At the PBE+D2 level, ZnCdTe₂ (P4̄m2) shows a volume of 31 Å³ per atom. According to PBEsol, In2Ge2O7 (Fd-3m) (at 4 GPa) has a hole mass (harmonic mean over directions) of 1.800 m_e. According to PET-OMAD-S (machine-learned potential), CaZrNP (R3m) has a shear modulus (Hill average) of 67.34 GPa, a Young's modulus (Hill average) of 169.4 GPa, an elastic constant C11 of 188.3 GPa, an elastic constant C12 of 78.89 GPa, an elastic constant C13 of 76.29 GPa and an elastic constant C33 of 212.8 GPa. At the rev-vdW-DF2 level, BiMnO₃ (R3m) shows a net moment of 0.8 μB per atom. Experimentally, BiMnO3 (monoclinic distorted perovskite, C2/c) has a saturation moment per atom of 0.72 μB (ceramic, 5 K, magnetometry). According to PBEsol, SnSi₄C₅ (R3m) (+3.6% biaxial strain in the (11-20) plane, other dimensions held) has a mean electron mass of 0.37 electron masses. According to non-SCC DFTB (tight binding), hexagonal diamond (C) (-3% biaxial strain in the (10-10) plane) has a volume of 5 Å³ per atom. In experiments on unstrained C (P63/mmc), the volume is 5.56 Å³/atom (diffraction). At the r2SCAN level, W₃Ta₅ (P2/m) shows a calculated band gap of 0.0 eV. According to Stillinger-Weber (force field), Zn₃S₂Te (P3m1) (+2% biaxial strain in the (0001) plane, other dimensions held) has an energy relative to the unstrained cell of 14.90 meV/atom and a mean in-plane stress, positive in tension of 4.885 GPa. At the PBE level, cinnabar-type HgSe (remark: doubtful: it includes the strain energy of another functional's geometry) shows an energy relative to the zinc blende structure of 38.71 meV/atom. According to PET-OMat-S (machine-learned potential), GeSiCSn (R3m) has a volume of 19 Å³ per atom. At the PBE level, ScGaO₃ (R3̄) shows a calculated smallest direct gap of 4.567 eV. At the PBE level, LiAg₅Sn₂ (Pm) (remark: doubtful: it includes the strain energy of another functional's geometry) shows an energy of formation of -0.1 eV per atom.